Simulation summary

Task: estimate the PBEsol result for Hf<sub>3</sub>TiO<sub>8</sub> [P2/m, No. 10] (at 1.5 GPa).
Answer: calculated direct band gap 2.405 eV

Task: estimate the HSE06@PBE result for SnWO<sub>5</sub> [Pc, No. 7].
Answer: calculated direct band gap 3.022 eV

Task: estimate the r2SCAN result for Ga<sub>3</sub>PSb<sub>2</sub> [Imm2, No. 44] (-3.6% biaxial (010) strain at constant perpendicular cell length).
Answer: calculated direct band gap 0.723 eV

Task: estimate the r²SCAN+rVV10 result for MoTeSe [R3m] (+2% biaxial strain in the (0001) plane).
Answer: calculated direct band gap 1.185 eV

Task: estimate the revTPSS result for MgCdS<sub>2</sub> [P3m1, No. 156].
Answer: calculated direct band gap 2.174 eV

Task: estimate the HSE06@PBE result for SnSi<sub>5</sub>C<sub>6</sub> [P3m1, No. 156] (+1% strain applied along the [0001] axis).
Answer: calculated direct band gap 3.371 eV

Task: estimate the LAK result for ZnGeO<sub>2</sub> [P4mm, No. 99] (lattice fixed to that of SnGeO<sub>2</sub>).
Answer: calculated direct band gap 2.374 eV

Q: What does r²SCAN+D3(BJ)-ATM give for BaZnOS [Cmcm, No. 63] (-2% strain applied along the [100] axis)?
A: The calculated direct band gap is 3.118 eV.

Task: estimate the PBEsol result for BaPbZr2O6 [Pmm2].
Answer: calculated direct band gap 3.560 eV

Task: estimate the PBE+D3 result for PbHg4S5 [Imm2].
Answer: calculated direct band gap 0.838 eV

Task: estimate the PBEsol result for MgLaYO<sub>4</sub> [I4mm, No. 107] (at 4 GPa).
Answer: calculated direct band gap 2.762 eV

Q: What does HSE06@PBE give for Al2LuYO6 [R3, no. 146]?
A: The calculated direct band gap is 6.244 eV.

Task: estimate the HSE06@PBE result for monoclinic LiYO<sub>2</sub> (+2.4% biaxial (001) strain at constant perpendicular cell length).
Answer: calculated direct band gap 5.521 eV

Q: What does LAK give for In<sub>2</sub>YAlN<sub>4</sub> [Cm, No. 8]?
A: The calculated direct band gap is 1.598 eV.

Task: estimate the HSE06@PBE result for HfZrO<sub>4</sub> [Pc, No. 7] (+3% biaxial (001) strain at constant perpendicular cell length).
Answer: calculated direct band gap 5.715 eV

Q: What does HSE06@PBE give for SiC<sub>3</sub> [Imm2, No. 44] (+3% strain applied along the [100] axis)?
A: The calculated direct band gap is 2.203 eV.

Q: What does LDA give for GeF<sub>2</sub> [Pnma, No. 62] (ε<sub>biax</sub> = +3% in the (010) plane)?
A: The calculated direct band gap is 4.190 eV.

Q: What does PBE0@PBE give for Au<sub>2</sub>WS<sub>4</sub> [P-42m, No. 111] (under uniaxial strain of +3% in the [110] direction, other dimensions fixed)?
A: The calculated direct band gap is 2.436 eV.

Task: estimate the PBEsol result for pyrochlore Y<sub>2</sub>Hf<sub>2</sub>O<sub>7</sub> [Fd-3m, No. 227] (ε<sub>biax</sub> = -3% in the (001) plane).
Answer: calculated direct band gap 2.860 eV

Task: estimate the PBE0 result for Al5P2As3 [R3m] (+1% biaxial strain in the (0001) plane).
Answer: calculated direct band gap 3.367 eV

Task: estimate the mBJ result for SnGeSeTe [Pmc2<sub>1</sub>, No. 26].
Answer: calculated direct band gap 0.948 eV

Task: estimate the HSE03 result for Sc<sub>3</sub>InAlN<sub>5</sub> [R3m, No. 160].
Answer: calculated direct band gap 2.685 eV

Task: estimate the WC result for GaAlN<sub>2</sub> [P3m1, No. 156].
Answer: calculated direct band gap 2.836 eV

Task: estimate the GW (G0W0 from PBE) result for rhombohedral double perovskite Ba<sub>2</sub>BiTaO<sub>6</sub> (-3% biaxial (0001) strain at constant perpendicular cell length).
Answer: calculated direct band gap 3.444 eV
In the lab, Ba2BiTaO6 (R-3) shows a band gap of 3.2 eV (film, 40 nm, optical absorption).

Task: estimate the GFN1-xTB (tight binding) result for TiO<sub>2</sub> [Fd-3m, No. 227] (ε<sub>biax</sub> = +2.4% in the (001) plane).
Answer: calculated direct band gap 3.097 eV
When unstrained TiO2 (anatase, I41/amd) is measured, the smallest direct gap is 3.5 eV.

Q: What does B3LYP give for Al<sub>2</sub>O<sub>3</sub> [R-3, No. 148] (shear strain of +4.5% between the [1-100] and [0001] directions)?
A: The calculated direct band gap is 8.081 eV.
As measured, unstrained Al2O3 (α, R-3c) has a band gap of 8.8 eV (direct).

Q: What does PBE+D3 give for Na2BiSbO6 [R3] (+1% biaxial strain in the (0001) plane)?
A: The calculated direct band gap is 1.749 eV.

Task: estimate the PBEsol result for Cs<sub>4</sub>HfZrI<sub>12</sub> [R-3m, No. 166] (+2% biaxial (10-10) strain at constant perpendicular cell length).
Answer: calculated direct band gap 1.785 eV

Q: What does RPBE give for Al<sub>4</sub>B<sub>3</sub>P<sub>7</sub> [Cm, No. 8] (ε<sub>biax</sub> = +0.5% in the (001) plane)?
A: The calculated direct band gap is 1.031 eV.

Task: estimate the PBEsol result for Cs<sub>2</sub>TiCl<sub>4</sub>Br<sub>2</sub> [Imm2, No. 44].
Answer: calculated direct band gap 1.671 eV

Q: What does HSE06+D3(BJ)-ATM give for HfTi<sub>3</sub>O<sub>8</sub> [C2/m, No. 12]?
A: The calculated direct band gap is 3.439 eV.

Q: What does HSE06 give for zinc-blende InP [F-43m]?
A: The calculated direct band gap is 1.461 eV.
Measurements on it find a band gap of 1.35 eV (cubic (-43m)).